Simulation summary

With optB88-vdW, we obtain for NbIrSi (F-43m) a hole mass (harmonic mean over directions) of 0.376 m_e, a shear modulus (Hill average) of 80.34 GPa, a Young's modulus (Hill average) of 212.7 GPa, an elastic constant C11 of 285.3 GPa and an elastic constant C12 of 159.7 GPa.

With DFT-r2SCAN, we obtain for LiHfPdIn (F-43m) a volume of 16.9 Å³ per atom.

With DFT-r2SCAN, we obtain for ordered Sr0.5Ca0.5Br (R-3m) a volume of 40.6 Å³ per atom.

With optB86b-vdW, we obtain for Ca6La3SrK2 (I4mm) a density of states within about 0.4 eV of the Fermi level of 1.423 states/eV per atom.

Calculations on AlBN2 (P-4m2) (at 5 gigapascals) with DFT-PBEsol yield a volume of 7.9 Å³ per atom.

With DFT-PBEsol, we obtain for ZnMg3S2Te2 (C2) a hole mass (harmonic mean over directions) of 0.551 m_e, a shear modulus (Hill average) of 16.70 GPa, a Young's modulus (Hill average) of 45.01 GPa, a highest zone-centre vibration of the computed cell of 334.4 cm⁻¹, an energy of mixing from Mg2STe and Zn2STe in the I-42d structure of 8.658 meV/atom and a Poisson's ratio (Hill average) of 0.348.

Calculations on GaInCu2Se2Te2 (C2) (biaxially strained by +3% in the (001) plane, cell otherwise fixed) with DFT-PBEsol yield an energy relative to the unstrained cell of 17.94 meV/atom and a mean in-plane stress, positive in tension of 3.528 GPa.

With DFT-PBEsol, we obtain for IrNaAg2H6 (Fm-3m) a formation energy of 0.05 eV per atom.

Calculations on smithsonite (zinc(II) carbonate) ((11-20)-plane biaxial strain: -2%) with DFT-PBEsol yield a volume of 9.1 Å³ per atom. Measurements on unstrained ZnCO3 (R-3c) find a volume of 9.39 Å³/atom (diffraction).

Calculations on Ta2NaKO6 (Fm-3m) with DFT-PBEsol (remark: without LO-TO splitting) yield a highest zone-center phonon of 945 cm⁻¹.

With MACE-MPA-0 (machine-learned potential), we obtain for Sn2HgMgP4 (I-4) (ε_[001] = -0.8%, uniaxial) (remark: without LO-TO splitting) a highest zone-center phonon of 346 cm⁻¹.

With DFT-HSE06, we obtain for ZnMgSSe (R3m) (at 1 gigapascals) a calculated smallest direct gap of 2.797 eV.

With Stillinger-Weber (force field), we obtain for Zn4Hg2Se3Te3 (P3m1) a shear modulus (Hill average) of 21.33 GPa, a Young's modulus (Hill average) of 57.05 GPa, an elastic constant C11 of 91.09 GPa, an elastic constant C12 of 45.65 GPa, an elastic constant C13 of 40.67 GPa and an elastic constant C33 of 90.50 GPa.

With PET-OMAD-S (machine-learned potential), we obtain for Ni2ScSi2 (I4/mmm) an elastic constant C44 of 75.30 GPa, a Poisson's ratio (Hill average) of 0.335, a longitudinal speed of sound in a polycrystal of 6.420 km/s, a transverse speed of sound in a polycrystal of 3.197 km/s and an elastic Debye temperature of 447.9 K.

Calculations on In3BiSb4O12 (P1) with WC (remark: doubtful: it includes the strain energy of another functional's geometry) yield an energy of mixing from BiSbO3 and InSbO3 in the Pna21 structure of 12.76 meV/atom.

Calculations on AlInZnSeTe3 (P1) with r²SCAN+SOC (remark: doubtful) yield an electron effective mass of 0.43 electron masses.

Calculations on AuTiZr2 (P4/mmm) with DFT-HSE06 yield a lowest optical phonon at the zone centre (negative if imaginary) of 90.89 cm⁻¹.

Calculations on Mg2SrP2 (P-3m1) with MS2 yield a calculated smallest direct gap of 2.608 eV.

Calculations on Bi2CdSr2 (Cmc2_1) (fixed Sr2MgBi2 cell) with DFT-r2SCAN (remark: without LO-TO splitting) yield a highest zone-center phonon of 141 cm⁻¹.

Calculations on PtSrBa (I4mm) with WC (remark: doubtful) yield a mean Fermi velocity of 2.872 10⁵ m/s.

Calculations on ordered In0.5Al0.5P (Pmn2_1) with DFT-r2SCAN (remark: without LO-TO splitting) yield a highest zone-center phonon of 429 cm⁻¹.

With DFT (LDA), we obtain for Ni3AgCu2O6 (C2/m) a calculated band gap of 0.00 eV.

With DFT-HSE06, we obtain for In2Sr (I4_1/amd) a volume of 32.6 Å³ per atom.

Calculations on NbNi6Si (P-6m2) (on the lattice of NbNi6Ga) with DFT (LDA) yield a density of states within about 0.2 eV of the Fermi level of 0.420 states/eV per atom.

Calculations on KB3S5 (P1) with DFT-PBEsol (remark: without LO-TO splitting) yield a highest zone-center phonon of 961 cm⁻¹.

With PBEsol+SOC, we obtain for IrCe6O12 (R-3) a largest spin moment on one atom of 0.437 μB and a largest orbital moment on one atom, in size of 0.556 μB.

With DFT (LDA), we obtain for Tl2CaBr4 (C2/m) (remark: doubtful: it relaxed to a cell whose proportions differ from the given one's by over 8%) a calculated band gap of 2.91 eV.

Calculations on GaZn2Au6Hf3 (Immm) with DFT-r2SCAN yield a lowest optical phonon at the zone centre (negative if imaginary) of 23.44 cm⁻¹.

Calculations on Ruddlesden-Popper dibarium stannate (I4/mmm) (+3% [001]/[100] shear strain) with PBEsol0 yield a calculated band gap of 5.35 eV.

Calculations on SrInSnH (P3m1) with DFT-HSE06 yield a calculated band gap of 0.79 eV.

With DFT-r2SCAN, we obtain for NbRuMo4 (Cmm2) a volume of 15.7 Å³ per atom.

With SCAN, we obtain for Ga4ZnAs4S (R3m) (remark: doubtful: it includes the strain energy of another functional's geometry) a formation energy of -0.47 eV per atom.